Calculations on cubic Si4Ge3C [P-43m, No. 215] (uniaxial [111] strain of -1.5%) with DFT-PBEsol yield a computed band-gap energy of 0.0 eV.

Calculations on anti-CdCl2-type Cs2O [R-3m, No. 166] ((0001) plane strained biaxially by +2.4%) with r2SCAN+D3(BJ) yield a computed band-gap energy of 1.5 eV. Measurements on unstrained Cs2O (R-3m) find a band gap of 2.0 eV.

Calculations on tetragonal ZnSO4 [I-4, No. 82] with DFT-PBEsol yield a computed band-gap energy of 4.6 eV.

With GFN1-xTB (tight binding), we obtain for trigonal TiSi7C8 [P3m1, No. 156] a computed band-gap energy of 0.3 eV.

With optB88-vdW, we obtain for orthorhombic PtPd3Ni2Si3 [Amm2, No. 38] (+2% [001] uniaxial strain, lateral dimensions fixed) a computed band-gap energy of 0.0 eV.

With rev-vdW-DF2, we obtain for ScGe2SbTe5 [P3m1] (-3% biaxial strain in the (0001) plane) a computed band-gap energy of 0.2 eV.

Calculations on rhombohedral LiAgTa2O6 [R3, No. 146] with r2SCAN0 yield a computed band-gap energy of 4.6 eV.

With DFT-PBE, we obtain for monoclinic GaInN2 [Cm, No. 8] a computed band-gap energy of 0.3 eV. As measured, In0.5Ga0.5N (alloy, wurtzite, P63mc) has a band gap of 1.75 eV (film, 295 K, optical absorption).

With DFT (r2SCAN), we obtain for In3AlAs4 [P3m1] a computed band-gap energy of 0.6 eV.

With DFT-PBEsol, we obtain for SnCSi2Te8 [P3m1] a computed band-gap energy of 0.0 eV.

Calculations on monoclinic GaAl3P4 [Cm, No. 8] (in the unit cell of GaAl3As4) with HSE06@PBE yield a computed band-gap energy of 2.4 eV.

With revPBE, we obtain for tetragonal GeSi7 [P-4m2, No. 115] ((001)-plane biaxial strain: -3%, cell clamped out of plane) a computed band-gap energy of 0.3 eV.

Calculations on trigonal FeCoNi2 [P-3m1, No. 164] with DFT (r2SCAN) yield a computed band-gap energy of 0.0 eV.

With hybrid DFT (HSE06), we obtain for trigonal KTlI2 [P-3m1, No. 164] a computed band-gap energy of 3.5 eV.

With revPBE, we obtain for monoclinic CoNi3Si8 [C2/m, No. 12] ((010) plane strained biaxially by +1.5%) a computed band-gap energy of 0.0 eV.

With r2SCAN+rVV10, we obtain for rhombohedral In4GaAs5 [R3m, No. 160] (pressurized to 4 GPa) a computed band-gap energy of 0.3 eV. Measurements on In0.8Ga0.2As (alloy, zinc blende, F-43m) find a band gap of 0.55 eV (film, 77 K, photoluminescence).